We ran PBEsol on tetragonal Ti2ZnSb3 (space group No. 115) and found that its ρ_0λ within the basal plane is 12.99 10⁻¹⁶ Ω m², its out-of-plane (c-axis) ρλ product is 37.07 10⁻¹⁶ Ω m², its Hill-averaged Poisson ratio is 0.237, its polycrystalline longitudinal elastic wave velocity v_l is 4.996 km/s, its aggregate shear-wave velocity V_S is 2.932 km/s and its θ_D from elastic constants is 359.1 K.
We ran r²SCAN on orthorhombic YLaCu (space group No. 63) and found that its lowest zone-centre optic mode frequency (negative when imaginary) is 54.80 1/cm.
When InPS3Se (space group P1) is calculated with PBEsol+D3, the theoretical E_g^dir is 2.163 eV.
When monoclinic Ti8LiPtCu2 (space group No. 12) is calculated with optB86b-vdW (remark: doubtful: it includes the strain energy of another functional's geometry), the mixing enthalpy with respect to Cmmm Ti4LiCu and Cmmm Ti4PtCu is 1.303 meV/atom.
We ran r²SCAN on tetragonal ordered Rb2S0.5Se0.5 (space group No. 123) (-0.5% biaxial strain in the (001) plane) and found that its lattice constant a is 5.561 angstrom, its unit-cell edge length c is 7.950 angstrom, its calculated density is 3.059 g/cc, its average distance from each atom to its closest neighbor is 3.396 angstrom, its minimum distance from Rb to its nearest neighbors is 3.386 angstrom and its longest Rb bond length in the first coordination shell is 4.087 angstrom.
When rhombohedral Al2In2GaN5 (space group No. 166) is calculated with MACE-MPA-0 (machine-learned potential), the V/N is 10.5 A^3/atom.
When cubic V6ZnAu (space group No. 200) is calculated with LDA, the net spin moment is 0.00 μ_B/atom.
We ran PBEsol on AuCu5Ga2 (space group I4/mmm) and found that its V/N is 12.9 A^3/atom.
We ran PBEsol on tetragonal CuGa3As2Te2 (space group No. 115) and found that its G_H is 30.96 GPa, its polycrystalline Young's modulus (Hill) is 79.39 GPa, its elastic stiffness c11 is 103.8 GPa, its elastic stiffness c12 is 32.22 GPa, its elastic stiffness c13 is 46.06 GPa and its elastic stiffness c33 is 89.60 GPa.
We ran r²SCAN on trigonal SrMg2N2 (space group No. 164) and found that its bulk modulus B is 103 GPa.
We ran PBEsol on tetragonal Rb2NaLiSe2 (space group No. 115) and found that its V/N is 28.2 A^3/atom.
We ran PBEsol on orthorhombic TaWTi (space group No. 38) (on the lattice of TaWMo) and found that its near-Fermi-level density of states (DOS, window half-width ≈ 0.2 eV) is 1.140 states/eV per atom, its Drude plasma energy ħω_p averaged over directions is 5.699 eV and its orientationally averaged ρλ figure of merit is 6.868 10⁻¹⁶ Ω m².
We ran r²SCAN on rhombohedral ordered MgS0.5Se0.5 (space group No. 166) (at 2.5 GPa) and found that its theoretical E_g^dir is 3.507 eV.
When rhombohedral KNaPb2Br6 (space group No. 146) (+1.6% uniaxial strain along [1-100]) is calculated with PBEsol, the V/N is 35.3 A^3/atom.
When cubic NaCaCdSb (space group No. 216) is calculated with HSE06, the V/N is 27.6 A^3/atom.
When orthorhombic WRh (space group No. 51) (+1.2% biaxial strain in the (010) plane) is calculated with r²SCAN, the V/N is 14.9 A^3/atom.
We ran r²SCAN on trigonal TaWSi2C4 (space group No. 156) and found that its calculated density is 8.216 g/cc, its average distance from each atom to its closest neighbor is 1.943 angstrom, its lattice constant a is 3.150 angstrom, its unit-cell edge length c is 11.03 angstrom and its mean bond length between the Ta site and its 4 nearest neighbours is 2.055 angstrom.
When Cu3Au-type Ni3Sn is calculated with PBEsol, the V/N is 12.4 A^3/atom. Experimentally, Ni3Sn (Pm-3m) has a volume of 13.03 Å³/atom (diffraction).
When triclinic AgCuCdSnSeS3 (space group No. 1) (+1.5% biaxial strain in the (010) plane) is calculated with HISS, the theoretical VBM–CBM gap is 1.63 eV.
We ran r²SCAN on tetragonal MgAg2SiSe4 (space group No. 121) (-1.5% uniaxial strain along [001]) (remark: without LO-TO splitting) and found that its top zone-centre optical mode is 409 1/cm.
We ran PET-OMat-S (machine-learned potential) on rhombohedral C3GeSi6 (space group No. 160) and found that its enthalpy of formation is 0.29 eV per atom.
We ran HSE06 on rock-salt TiC (+1.5% uniaxial strain along [110], other dimensions held) and found that its near-Fermi-level density of states (DOS, window half-width ≈ 0.2 eV) is 0.098 states/eV per atom, its strain energy is 3.614 meV/atom and its uniaxial stress (+ tensile, − compressive) is 7.844 GPa.
When hexagonal HfTa2Ti3N6 (space group No. 187) is calculated with PBEsol, the enthalpy of formation is -1.64 eV per atom.
When orthorhombic InAsS3 (space group No. 36) is calculated with r²SCAN+D3(BJ), the enthalpy of formation is -0.50 eV per atom.
When trigonal ordered Sn0.375Ge0.25Si0.375 (space group No. 156) is calculated with HSE06 (remark: without LO-TO splitting), the top zone-centre optical mode is 380 1/cm.
We ran MACE-MPA-0 (machine-learned potential) on orthorhombic FeRuIr6 (space group No. 65) (remark: not the ground state) and found that its aggregate shear-wave velocity V_S is 3.342 km/s and its θ_D from elastic constants is 457.0 K.
We ran rev-vdW-DF2 on Be2SnPbSb4 (space group I-4) and found that its theoretical VBM–CBM gap is 0.00 eV.
We ran PBEsol on cubic Cu3In (space group No. 221) and found that its near-Fermi-level density of states (DOS, window half-width ≈ 0.2 eV) is 0.291 states/eV per atom, its Fermi velocity averaged over the Fermi surface is 11.33 10⁵ m/s, its G_H is 42.16 GPa, its polycrystalline Young's modulus (Hill) is 114.3 GPa, its elastic stiffness c11 is 157.8 GPa and its elastic stiffness c12 is 118.5 GPa.
We ran r²SCAN on cubic In2MnCdF6 (space group No. 225) (on the lattice of In2MnZnF6) and found that its lowest zone-centre optic mode frequency (negative when imaginary) is -97.20 1/cm.
When tetragonal Cs2TiI2Br4 (space group No. 139) is calculated with r²SCAN+D3(BJ)-ATM, the theoretical VBM–CBM gap is 1.32 eV. When Cs2TiI2Br4 (alloy, Fm-3m) is measured, the optical gap is 1.13 eV (indirect optical onset).
When tetragonal LiGeP2 (space group No. 122) is calculated with PBEsol, the enthalpy of formation is -0.03 eV per atom.
We ran PBEsol on tetragonal RbKCa2Sb2 (space group No. 99) and found that its static relative permittivity is 12.8.